DFT results

1. Ga₆Se (P1̄, no. 2), spin polarization neglected: r2SCAN D_calc 5.77 g/cm3, cohesive energy (E_coh) 2.90 eV atom⁻¹, total density of states (TDOS) at EF 0.238 per eV per atom
2. YBiCoS₅ (Pmc2₁, no. 26): r2SCAN+rVV10 net spin moment 0.00 μ_B/atom
3. Ba₂SrSeO₆ (Fm3̄m, no. 225): r2SCAN net spin moment 0.00 μ_B/atom
4. Ca7B2 (P-3m1): r2SCAN ΔEf 0.09 eV atom⁻¹
5. LaNiB (I4₁/acd, no. 142): r2SCAN D_calc 6.83 g/cm3, formation energy with respect to competing phases 15 meV atom⁻¹, cohesive energy (E_coh) 5.34 eV atom⁻¹, total density of states (TDOS) at EF 0.70 per eV per atom
6. CuSi₃ (C2/m, no. 12): r2SCAN D_calc 3.50 g/cm3, formation energy with respect to competing phases 49 meV atom⁻¹, cohesive energy (E_coh) 4.45 eV atom⁻¹, total density of states (TDOS) at EF 0.07 per eV per atom
7. Cs₂Cm₂O₅ (P2/m, no. 10): r2SCAN D_calc 8.14 g/cm3, formation energy with respect to competing phases 32 meV atom⁻¹, cohesive energy (E_coh) 5.00 eV atom⁻¹, total density of states (TDOS) at EF 0.44 per eV per atom
8. LiNiMnO₄ (Imma, no. 74), double counting: following, bands: pbesol, kelvin: 600: PBEsol+DMFT at 600 K magnetic-ion contribution to the states at the poorer edge of that gap 0.00 %
9. HgAlSiSb₃ (P4/nmm, no. 129): r2SCAN+rVV10 D_calc 7.04 g/cm3, formation energy with respect to competing phases 247 meV atom⁻¹, cohesive energy (E_coh) 2.78 eV atom⁻¹, total density of states (TDOS) at EF 0.36 per eV per atom
10. LiFeP2O7 (Aem2): r2SCAN+U modulus of rigidity 24 GPa, Young's modulus 60 GPa
11. Mn2VS3 (Cmcm): r2SCAN+rVV10 ΔEf -1.17 eV atom⁻¹
12. BiCrBPTe₆ (P1, no. 1): r2SCAN D_calc 5.78 g/cm3, formation energy with respect to competing phases 85 meV atom⁻¹, cohesive energy (E_coh) 3.09 eV atom⁻¹
13. Nb₇Fe₈Sb₈ (F4̄3m, no. 216), double counting: fixed, bands: pbesol, kelvin: 600: PBEsol+DMFT at 600 K with a fixed double counting, paramagnetic DMFT spectral gap in the paramagnetic state 0.0 eV, DMFT mass enhancement 1.74, DMFT electronic specific heat coefficient per formula unit 60.4 mJ/(mol K²), DMFT long-time local moment along one axis in the paramagnetic state, maximum over sites 0.59 μ_B, maximum instantaneous local moment along a single axis (DMFT) 1.81 μ_B
14. Al₂Ge₂O₇ (P1, no. 1), (111̄) facet: PBEsol (remark: may be polar) surface energy γ 1.18 J m-2
15. CH₂ClF (P2₁, no. 4): rev-vdW-DF2 ΔEf -0.64 eV atom⁻¹
16. Ni2CrSe3 (Pmmn): r2SCAN+rVV10 maximum on-site magnetic moment 2.40 μ_B, Js 0.00 T, absolute value of the spin polarization at EF 0.00 %, ferromagnetic stabilization energy relative to the lowest competing magnetic order -13 meV per magnetic atom
17. Y4Zr4O5N4I6 (Immm): r2SCAN+rVV10 compression modulus 42 GPa
18. Sr₄Ca₂PbSnO₂ (P4/mmm, no. 123): r2SCAN modulus of rigidity 42 GPa, Young's modulus 98 GPa
19. ScCrTaO₇ (P1̄, no. 2): r2SCAN+rVV10 net spin moment 0.00 μ_B/atom
20. TaVSbTe₆ (P1, no. 1): r2SCAN+rVV10 (remark: the magnetic order is undecided) maximum on-site magnetic moment 1.86 μ_B, Js 0.04 T, absolute value of the spin polarization at EF 3 %, ferromagnetic stabilization energy relative to the lowest competing magnetic order -1 meV per magnetic atom
21. Ti₂RuO₆ (P2₁/c, no. 14): r2SCAN maximum on-site magnetic moment 0.93 μ_B, Js 0.00 T, absolute value of the spin polarization at EF 0.00 %, ferromagnetic stabilization energy relative to the lowest competing magnetic order -70 meV per magnetic atom
22. Ni₂AuF₆ (P2₁/c, no. 14): r2SCAN+U net spin moment 0.00 μ_B/atom
23. Mn₄Fe₃Ga₂ (P1̄, no. 2): r2SCAN D_calc 7.27 g/cm3, formation energy with respect to competing phases 83 meV atom⁻¹, cohesive energy (E_coh) 3.68 eV atom⁻¹, total density of states (TDOS) at EF 0.51 per eV per atom
24. Ni₇Fe₂₂O₄₀ (P1̄, no. 2): r2SCAN+U compression modulus 176 GPa
25. PdO₂ (Pbcn, no. 60): r2SCAN+U volume per atom 10.4 Å^3/atom
26. Al₂SiO₅ (C2/c, no. 15): r2SCAN compression modulus 188 GPa [measured: Al2SiO5 (Pnma): bulk modulus 171 GPa (single crystal, single-crystal X-ray diffraction to 5.29 GPa)]
27. Li2SnF6 (P42/mnm): r2SCAN+U+rVV10 volume per atom 11.0 Å^3/atom
28. AlAsO₄ (I4̄, no. 82): diffusion Monte Carlo on cohesion (with LDA's fixed nodes, against r2SCAN+rVV10) DMC correction to E_coh -0.02 eV atom⁻¹
29. Fe2GeO5 (Pmc21): HSE06 ΔEf -1.67 eV atom⁻¹
30. SrCuScF6 (C2/m): r2SCAN volume per atom 16.9 Å^3/atom
31. ZrNbMn₃Zn (P3̄m1, no. 164): r2SCAN volume per atom 15.8 Å^3/atom
32. TaC (P6₃/mmc, no. 194), spin polarization neglected: r2SCAN ΔEf -0.67 eV atom⁻¹ [measured: TaC (Fm-3m): formation enthalpy -143.6 kJ/mol, or -0.7442 eV/atom (298 K)]